Simulation summary

1. HfZr3C2 (R-3m): r2SCAN meta-GGA shear modulus G 65.7 GPa, Young modulus 169 GPa
2. AlNb₂C MAX phase: r2SCAN meta-GGA shear modulus G 120 GPa, Young modulus 296 GPa [measured: shear modulus 117 GPa (polycrystal, ultrasonic speeds of sound), Young's modulus 286 GPa (polycrystal, ultrasonic speeds of sound)]